First-principles data

crystal & space group & system & theory & volume [Å³ per atom] & experimental value \\
\hline
ilmenite-type LiNbO3 & - & -1% biaxial strain parallel to (11-20) & DFT-PBEsol & 10.9 & unstrained LiNbO3 (R-3): volume = 11.26 Å³/atom (diffraction) \\
monoclinic Ti2Al3 & C2/m & - & HISS & 15.9 & - \\
orthorhombic PtSi & Pnma & -1.5% biaxial strain in the (100) plane & DFT-HSE06 & 14.7 & unstrained PtSi (Pnma): volume = 14.95 Å³/atom (diffraction) \\
trigonal InBNP & P3m1 & P = 10 GPa & DFT-PBEsol & 12.8 & - \\
monoclinic LuScTa2O8 & C2 & - & MACE-MPA-0 (machine-learned potential) & 11.7 & - \\
tetragonal Y2PtZn & P4/mmm & - & MACE-MPA-0 (machine-learned potential) & 22.1 & - \\
Pt3Cu2 & R-3m & at 8 GPa & DFT-PBEsol & 13.3 & - \\
rhombohedral Ge2Si3C2 & R3m & - & DFT-HSE06 & 14.9 & - \\
NiAs-type NbS & - & - & DFT-HSE06 & 15.2 & volume = 15.42 Å³/atom (diffraction) \\
rhombohedral BeHg3S2Te2 & R3m & - & PET-OMat-S (machine-learned potential) & 28.1 & - \\
tetragonal ScGaAlN3 & I4mm & P = 5 GPa & DFT-r2SCAN & 9.6 & - \\
tetragonal Cd5OS4 & I-4m2 & - & r²SCAN+D3(BJ) & 22.8 & - \\
monoclinic Ga2B2N3As & Cm & - & DFT-HSE06 & 10.5 & - \\
orthorhombic RbKNaF3 & Imm2 & - & DFT-PBEsol & 19.0 & - \\
orthorhombic LaYPdCu & Amm2 & - & optB88-vdW & 23.7 & - \\
orthorhombic V5Pb & Cmmm & - & DFT-HSE06 & 14.6 & - \\